PET-OMat-S (machine-learned potential) predicts that CuNiP (P4/nmm) has a cell volume per atom of 12.2 Å^3/atom.
WC gives Sr2AsBr (R-3m) (+2.4% biaxial strain in the (0001) plane) a cell volume per atom of 32.8 Å^3/atom.
PET-MAD-S 1.6 (machine-learned potential) gives AlSb (F-43m) (+2% uniaxial strain along [110]) a cell volume per atom of 29.8 Å^3/atom. When unstrained AlSb (F-43m) is measured, the volume is 28.86 Å³/atom (diffraction).
r2SCAN+SOC gives Cu<sub>2</sub>SnTe<sub>3</sub> (Imm2) a cell volume per atom of 28.7 Å^3/atom.